Within DFT-r2SCAN, La3Ni4Ga4 (space group I-43m) is found to have an energy given off on taking up N2 of 4.52 eV per molecule and a mass that the first step takes up as N2 of 1.1 %. TiNiAs (space group Pnma) (temperature: 1600) was studied in PET-MAD, by classical dynamics at 300 K, where its linear thermal expansion at 300 K in dynamics under a universal potential equals 13.1 10⁻⁶/K. the (130) LaNi4Si surface (space group Cmmm, No. 65) (treated as non-magnetic) was studied in DFT-r2SCAN, where its work function equals 3.91 eV. arsenopyrite FeAsS was studied in DFT-r2SCAN, where its bulk modulus equals 152 GPa. Measurements on it find a bulk modulus of 123 GPa (powder, synchrotron X-ray diffraction in a diamond anvil cell to 28.2 GPa).